First-principles data

Crystal & Space group & Case & Functional & Remark & Cell volume per atom [Å³/atom] & measured \\
\hline
PtSbTe3 & R-3m & - & vdW-DF2 & - & 33 & - \\
TaNbO4 & Cmmm, orthorhombic & - & DFT-PBE & - & 12 & - \\
NiCd4 & I4/mmm, tetragonal & - & PET-OMat-S (machine-learned potential) & - & 23 & - \\
CsGaOSe & Pmm2, orthorhombic & - & MACE-MPA-0 (machine-learned potential) & - & 26 & - \\
Co3NiSi4 & R3, rhombohedral & uniaxially strained by -3% along [1-100] & GFN1-xTB (tight binding) & - & 12 & - \\
NbVN2 & Pmm2 & - & DFT-r2SCAN & - & 10 & - \\
In4AsSb3 & P-4m2, tetragonal & at 1 GPa & PET-OMAD-S (machine-learned potential) & - & 32 & - \\
Mg2ZnO3 & P-3m1, trigonal & +0.5% equibiaxial strain in (11-20) & rigid-ion Morse (force field) & - & 9 & - \\
Zr2O3S & Pmm2, orthorhombic & +2% equibiaxial strain in (001) & DFT-PBE & - & 17 & - \\
ZnRh2O4 & Fd-3m, cubic & +1% equibiaxial strain in (001) & DFT-PBE & - & 12 & unstrained ZnRh2O4 (Fd-3m): volume = 11.12 Å³/atom (diffraction) \\
W & P63/mmc, hexagonal & - & PET-OMat-S (machine-learned potential) & - & 17 & W (Im-3m): volume = 15.85 Å³/atom (298 K, diffraction) \\
Nb8CN7 & P-3m1, trigonal & - & PET-OMat-S (machine-learned potential) & - & 11 & - \\
SnGeSiN4 & Pm, monoclinic & -1% equibiaxial strain in (100) & SevenNet-l3i5 (machine-learned potential) & - & 13 & - \\
Tl2NiVO4 & Imma, orthorhombic & - & PBE+U & - & 14 & - \\
CrFeCoZn & F-43m, cubic & - & PET-OMat-S (machine-learned potential) & - & 12 & - \\
CuAu-ordered Ga2AsSb & - & uniaxially strained by -0.5% along [001] & PW91 & - & 27 & - \\
trigonal LiNbO3 & - & starting from the R3c structure & DFT-PBE & - & 11 & volume = 10.62 Å³/atom (293 K, diffraction) \\
Rb2NiTe2 & Immm & - & r2SCAN+rVV10 & - & 33 & - \\
Ag2CuSn & Pmn21 & at 4 GPa & CHGNet 0.3.0 (machine-learned potential) & - & 17 & - \\
Al6P3As2Sb & Cm, monoclinic & - & DFT-r2SCAN & - & 23 & - \\
M'-YTaO4 & P2/c, monoclinic & +0.8% equibiaxial strain in (001) & DFT-PBEsol & - & 12 & unstrained YTaO4 (P2/c): volume = 12.21 Å³/atom (diffraction) \\
MgCuO2 & P-6m2, hexagonal & +1% equibiaxial strain in (0001) & DFT (LDA) & - & 11 & - \\
Ca2SrTi3O9 & Amm2, orthorhombic & uniaxially strained by -4.5% along [100] & rigid-ion Morse (force field) & doubtful & 11 & - \\
cubic SrTiO3 & Pm-3m, cubic & uniaxially strained by +1.5% along [001] & PBEsol+U & - & 12 & unstrained SrTiO3 (Pm-3m): volume = 11.85 Å³/atom (diffraction) \\
ZrMoTe4 & P-6m2, hexagonal & - & DFT (LDA) & - & 26 & - \\
Ni & I4/mmm, tetragonal & - & SevenNet-l3i5 (machine-learned potential) & - & 11 & Ni (Fm-3m): volume = 10.94 Å³/atom (293 K, diffraction) \\
YNbO4 & P-4m2, tetragonal & at 10 GPa & DFT (LDA) & - & 11 & YNbO4 (C2/c) at ambient pressure: volume = 12.22 Å³/atom (diffraction) \\
In2GaAlN4 & Pm & +2% biaxial strain in the (010) plane & GFN1-xTB (tight binding) & - & 15 & - \\
WMoCuAl5 & P4/mmm, tetragonal & - & DFT-PBE & - & 15 & - \\
BaPbZr2O6 & Pmm2 & - & DFT (LDA) & - & 14 & - \\
RhPt & P4/mmm & +1.6% biaxial strain in the (110) plane & MS2 & - & 15 & - \\
Sr2TiSnO6 & Fm-3m, cubic & uniaxially strained by +1% along [110] & PET-OMat-S (machine-learned potential) & - & 13 & - \\